Calculations on barium digermanide (BaGe₂) (I4/mmm, no. 139) with MACE-MPA-0 (machine-learned potential) yield an E_form of -0.29 eV per atom.
With SOGGA, we obtain for Al3 La2 Zn5 (P4̄m2, no. 115) an E_form of -0.35 eV per atom.
With PBEsol, we obtain for Ba4SrCaN2Bi2 (Cmmm) an E_form of -0.89 eV per atom.
Calculations on Hg2 P2 Ra1 (P3̄m1, no. 164) with TM yield an E_form of -0.33 eV per atom.
With PET-MAD-S 1.6 (machine-learned potential), we obtain for Cd4 S5 Zn1 (R3m, no. 160) an E_form of -0.85 eV per atom.
Calculations on MnZnF4 (Pnc2) with SOGGA11 (remark: not the ground state; doubtful: it includes the strain energy of another functional's geometry) yield an E_form of -1.98 eV per atom.
With PET-OMat-S (machine-learned potential), we obtain for Ir1 Mn1 Sc1 (Imma, no. 74) (remark: doubtful: it relaxed to a cell whose proportions differ from the given one's by over 8%) an E_form of -0.63 eV per atom.
With LDA, we obtain for TiCo2PtAl2 (Amm2) (remark: doubtful: it includes the strain energy of another functional's geometry) an E_form of -0.72 eV per atom.
With r2SCAN+D3(BJ), we obtain for bromosilane (SiH₃Br) (Cmc2₁, no. 36) an E_form of -0.30 eV per atom.
With LDA, we obtain for B1 Cd1 Mg2 N3 (P6₃/mmc, no. 194) (remark: doubtful: it includes the strain energy of another functional's geometry) an E_form of -0.71 eV per atom.
With PET-OMat-S (machine-learned potential), we obtain for Fe2 S2 Se1 Te1 (Pm, no. 6) an E_form of -0.30 eV per atom.
Calculations on FePt8 (I4/mmm) with PBEsol yield an E_form of -0.11 eV per atom.
Calculations on La4 Ni3 O10 Zn1 (P1̄, no. 2) with PBEsol (remark: doubtful) yield an E_form of -2.27 eV per atom.
With r2SCAN, we obtain for Cd2 S3 Se1 Zn2 (Pmm2, no. 25) an E_form of -0.84 eV per atom.
Calculations on ZrS2Br2 (C2/m) with PET-OMAD-S+D3(BJ) (machine-learned potential) yield an E_form of -1.44 eV per atom.
Calculations on Ag1 Au3 In2 Sn3 (P3m1, no. 156) with HSE06 (remark: doubtful: it includes the strain energy of another functional's geometry) yield an E_form of -0.16 eV per atom.
Calculations on La1 Pt1 Si1 Sn1 (Cmcm, no. 63) with optB88-vdW yield an E_form of -0.88 eV per atom.
Calculations on Al1 Ca2 Ni2 (Immm, no. 71) with RPA@r2SCAN yield an E_form of -0.27 eV per atom.
Calculations on HfMo2C2 (R-3m) with r2SCAN yield an E_form of -0.49 eV per atom.
With r2SCAN, we obtain for Pb5 S2 Se1 Te2 (I4mm, no. 107) an E_form of -0.56 eV per atom.
With rSCAN, we obtain for Co1 Pt1 Y2 (P4/mmm, no. 123) (remark: doubtful: it includes the strain energy of another functional's geometry) an E_form of -0.75 eV per atom.
Calculations on Al1 Sr6 Zn1 (Cmmm, no. 65) with LDA yield an E_form of -0.07 eV per atom.
Calculations on Al6 As2 N3 P1 (P3m1, no. 156) with PBEsol yield an E_form of -0.61 eV per atom.
Calculations on Ge1 Si1 Ti1 Zr1 (Pmmm, no. 47) with revTPSS yield an E_form of -0.63 eV per atom.
Calculations on Zn4InAlO7 (P63/mmc) with LDA (remark: doubtful: it includes the strain energy of another functional's geometry) yield an E_form of -2.12 eV per atom.
Calculations on Ir7 Zr1 (Fm3̄m, no. 225) with HSE06 yield an E_form of -0.45 eV per atom.
With r2SCAN+rVV10, we obtain for S2 Se2 Te2 Ti2 W1 (P3m1, no. 156) an E_form of -0.85 eV per atom.
Calculations on bismuth monotelluride (BiTe) (Fm3̄m, no. 225) with MS1 yield an E_form of -0.06 eV per atom. Measurements on BiTe (P-3m1) find a formation enthalpy of -34 kJ/mol (298 K, EMF of concentration cells).
With MS0, we obtain for Ba2CaSe2F2 (P-4m2) an E_form of -2.89 eV per atom.
Calculations on Cu1 Na2 S4 Sb1 (I4̄2m, no. 121) with r2SCAN yield an E_form of -0.67 eV per atom.
Calculations on Ta₂GaC MAX phase (P6₃/mmc, no. 194) with vdW-DF-C09 yield an E_form of -0.59 eV per atom.
Calculations on Li8 Pd1 (I4/mmm, no. 139) with BEEF-vdW yield an E_form of -0.14 eV per atom.